Computed values

Formula, Symmetry, Functional, Result, measured
cubic YCu, "Pm-3m, cubic", BEEF-vdW, lattice constant a 3.497 Å, "a = 3.476 Å (CsCl type, 298 K)"
Ba3Sr2Ti5O15, C2/m, optB86b-vdW, lattice constant a 16.791 Å; lattice constant b 5.602 Å; lattice constant c 6.861 Å; cell angle β 105.80 degrees, -
orthorhombic CsYZnSe3, "Cmcm, orthorhombic", HSE06+D3, lattice constant a 4.081 Å; lattice constant b 15.504 Å; lattice constant c 10.789 Å, "a = 4.141, b = 15.815, c = 10.928 Å (153 K, diffraction, on the paper's own axes)"
monoclinic Cu2O(SO4), "C2/m, monoclinic", HSE06+D3, lattice constant a 9.320 Å; lattice constant b 6.276 Å; lattice constant c 7.580 Å; cell angle β 122.08 degrees, "a = 9.355, b = 6.312, c = 7.628 Å (monoclinic dolerophanite, C2/m setting, x-ray diffraction, on the paper's own axes)"
alpha-MoSi2, "I4/mmm, tetragonal", r2SCAN+D3, lattice constant a 3.184 Å; lattice constant c 7.786 Å, "a = 3.2, c = 7.861 Å (tetragonal CaC2 type)"
Sr3Ga3TaSi2O14, P321, revPBE+D3, lattice constant a 8.338 Å; lattice constant c 5.104 Å, "a = 8.293, c = 5.077 Å (single crystal, single-crystal X-ray diffraction)"
CeIn3, Pm-3m, revTPSS, lattice constant a 4.621 Å, "a = 4.689 Å (powder, graphical extrapolation to 293 K, X-ray diffraction)"
rocksalt KF, -, r²SCAN, lattice constant a 5.315 Å, a = 5.34 Å (298 K)
cubic MnV2O4, "Fd-3m, cubic", LAK, lattice constant a 8.577 Å, "a = 8.522 Å (cubic spinel, 298 K)"
Ba3Gd2P4S16, Pbcn, GGA-PBE, lattice constant a 19.433 Å; lattice constant c 12.848 Å, "a = 19.127, b = 10.28, c = 12.648 Å (293 K, diffraction, on the paper's own axes)"
C15 YIr2, "Fd-3m, cubic", r2SCANh, lattice constant a 7.521 Å, a = 7.518 Å (C15)
eitelite Na2Mg(CO3)2, -, SCAN, lattice constant a 4.900 Å; lattice constant c 16.151 Å, "a = 4.938, c = 16.388 Å (298 K, synchrotron powder XRD)"
tetragonal K2Ce(PO4)2, "I41/amd, tetragonal", PBE+D3, lattice constant a 6.877 Å; lattice constant c 17.764 Å, "a = 7.032, c = 16.68 Å (diffraction)"
Ni2MnIn, Fm-3m, vdW-DF2, lattice constant a 6.223 Å, "a = 6.067 Å (L2_1 Heusler, cubic, 293 K, X-ray diffraction)"
L12 TiRh3, -, AM05, lattice constant a 3.794 Å, a = 3.821 Å (AuCu3 type)
Zn3In2S6, P3m1, PBE+D3, lattice constant a 3.863 Å; lattice constant c 18.154 Å, "a = 3.87, c = 18.9 Å (X-ray diffraction)"